crystal & space group & case & theory & remark & result & expt. \\
\hline
GaAl2N2P & P3m1 & - & r²SCAN+SOC & - & density of states within about 0.4 eV of the Fermi energy 0.064 states/eV per atom & - \\
Al4Mo3Ti5N4 & P3m1 & - & PET-OMat-S (machine-learned potential) & - & polycrystalline shear modulus in the Voigt-Reuss-Hill approximation 104.6 GPa; isotropic Young's modulus in the Voigt–Reuss–Hill (VRH) scheme 259.0 GPa; elastic stiffness constant C11 289.4 GPa; elastic stiffness constant C12 83.50 GPa; elastic stiffness constant C13 110.4 GPa; elastic stiffness constant C33 297.2 GPa & - \\
HfY2P3(110) surface & I4/mmm & 13.6 Å film & HSE03 & - & E_vac − EF 3.36 eV & - \\
NbMo2TiC4(010) surface & C2/m & 6.1 Å film & PET-OMAD-S (machine-learned potential) & - & specific surface energy 2.89 J/m² & - \\
Ba3Sr2Pd & Immm & (100) surface, 8.7 Å film & r²SCAN+SOC & doubtful: it includes the strain energy of another functional's geometry & specific surface energy 0.44 J/m² & - \\
AlAuHf & P-6m2 & - & PBEsol & - & lowest zone-center optical phonon frequency (negative if imaginary) 80.28 1/cm & - \\
pentatantalum trisilicide (Ta5Si3) & Fmmm & In(Ta) (11-fold site), 1 in 20 & PET-OMat-S (machine-learned potential) & - & substitution energy E_sub 2.94 eV & - \\
MoSi7C8 & P3m1 & Ge substituting for Si (site 3 of 7), 14.3% Ge & HSE06 & - & density of states within about 0.4 eV of the Fermi energy 0.076 states/eV per atom & - \\
Ir5Ti & Cmmm & neutral V(Ir) (site 3 of 3), 36-atom cell & PBEsol & - & density of states within about 0.4 eV of the Fermi energy 0.826 states/eV per atom & - \\
FeAl2 & P4/mmm & - & PBEsol & - & unit-cell edge length a 4.138 angstrom; cell length c 2.611 angstrom & - \\
vacancy-ordered double perovskite Rb2SnCl6 & Fm-3m & - & r²SCAN+D3(BJ)-ATM & - & volume per atom 28.4 A^3/atom & volume 28.94 Å³/atom (diffraction) \\
Ag4Mg7Ca3 & C2/m & - & r²SCAN & - & unit-cell edge length a 16.70 angstrom; lattice constant b 4.584 angstrom; cell length c 10.59 angstrom & - \\
MoZrS2Te2 & Cm & - & r²SCAN+D3(BJ) & - & unit-cell edge length a 13.21 angstrom; lattice constant b 3.516 angstrom; cell length c 6.174 angstrom; angle between the a and c axes of the conventional cell 99.37 deg & - \\
GaIn2N3 & P-4m2 & Zn(In) (site 3 of 3), 1 in 16 & HSE06 & - & calculated largest energy gap near the Fermi level 0.956 eV; calculated gap between the highest occupied and lowest unoccupied levels 0.000 eV & - \\
W2Ba3O9 & R-3c & Ir(W), 1 in 4 & r²SCAN & - & unit-cell edge length a 10.13 angstrom; cell length c 14.01 angstrom; mean dopant–neighbour distance over the 3 closest atoms 1.865 angstrom; relative variation of the volume per atom -0.404 % & - \\
BaRu2O6 & Pbam & (100) surface, 6.0 Å film & r²SCAN & - & density of states within about 0.2 eV of the Fermi energy 0.499 states/eV per atom & - \\
Ru3Sc4Si & P4/mmm & neutral Ru(Si), 32-atom cell & r²SCAN & - & density of states within about 0.4 eV of the Fermi energy 0.545 states/eV per atom & - \\
GeSSe & Pccm & - & LDA & doubtful: it includes the strain energy of another functional's geometry & enthalpy of formation -0.24 eV atom⁻¹ & - \\
Ni3PdPtFe5 & Amm2 & - & EAM (force field) & without LO-TO splitting & top zone-centre optical mode 274 1/cm & - \\
Sr5Ta4O15 & P-3m1 & - & HSE06 & - & enthalpy of formation -3.16 eV atom⁻¹ & - \\
In2AgNi3 & P-6m2 & neutral V(Ni), 36-atom cell & r²SCAN & - & density of states within about 0.4 eV of the Fermi energy 0.703 states/eV per atom & - \\
Ga7Fe5Sc & Cm & - & r²SCAN+rVV10 & - & density of states within about 0.4 eV of the Fermi energy 0.428 states/eV per atom; spin polarisation of the electronic states near the Fermi level -17.15 %; maximum site-projected spin moment 2.706 Bohr magnetons & - \\
Fe3CoNi & P4mm & (110) surface, 6.9 Å film & PBEsol & - & specific surface energy 2.78 J/m² & - \\
TiHfN(001) surface & C2/m & 19.4 Å film & r²SCAN & - & density of states within about 0.2 eV of the Fermi energy 0.731 states/eV per atom & - \\